Simulation summary

Al$_{3}$Cu$_{3}$Ru$_{4}$ [C2/m] by PBEsol => cell volume per atom 12.8 A^3/atom
WN [P63/mmc], -3% biaxial strain in the (0001) plane by PBE => cell volume per atom 9.8 A^3/atom; vs expt.: unstrained WN (P-6m2): volume 10.23 Å³/atom (diffraction)
KSrHfBiO6 [F-43m], +1.5% biaxial strain in the (001) plane by vdW-DF-cx => cell volume per atom 14.8 A^3/atom
Hg2SSe [Pmc21] by Stillinger-Weber (force field) => cell volume per atom 26.6 A^3/atom
NiSi2 [Fm-3m], -1.6% biaxial strain in the (110) plane by PBE => cell volume per atom 13.2 A^3/atom; vs expt.: unstrained NiSi2 (Fm-3m): volume 13.17 Å³/atom (diffraction)
PtTe$_{4}$V [P2/m], ε$_{biax}$ = -2.4% in the (001) plane by MACE-MPA-0 (machine-learned potential) => cell volume per atom 26.4 A^3/atom
cubic O$_{3}$PbTi [Pm$\bar{3}$m], Pm-3m starting model by SevenNet-l3i5 (machine-learned potential) => cell volume per atom 12.5 A^3/atom; vs expt.: O3PbTi (P4mm): volume 12.68 Å³/atom (298 K, diffraction)
AgPt$_{2}$Zn [Pmmm], ε$_{biax}$ = -1% in the (100) plane by optB88-vdW => cell volume per atom 15.6 A^3/atom
ZrTi2MoN4 [R3m] by PET-MAD-S 1.6 (machine-learned potential) => cell volume per atom 10.3 A^3/atom
LiS$_{2}$Zr [R3m] by PBE => cell volume per atom 18.3 A^3/atom
rutile F$_{2}$Mg, P = 10 GPa by PBEsol => cell volume per atom 10.1 A^3/atom; vs expt.: F2Mg (P42/mnm) at ambient pressure: volume 10.88 Å³/atom (diffraction)
Zn5SeTe4 [Imm2], +0.75% biaxial strain in the (001) plane by r²SCAN => cell volume per atom 27.5 A^3/atom
HfN$_{4}$Ta$_{3}$ [R$\bar{3}$m], P = 2 GPa by PBE => cell volume per atom 10.9 A^3/atom
LiNaOS [P3m1] by AM05 => cell volume per atom 16.9 A^3/atom
O$_{2}$Si [Ima2], uniaxial strain ∥ [100]: +0.75% by Tersoff (force field) => cell volume per atom 18.8 A^3/atom; vs expt.: unstrained O2Si (P3121): volume 12.58 Å³/atom (diffraction)
Fe2Pt3Co3 [P4mm], +1.6% biaxial strain in the (001) plane by EAM (force field) => cell volume per atom 12.3 A^3/atom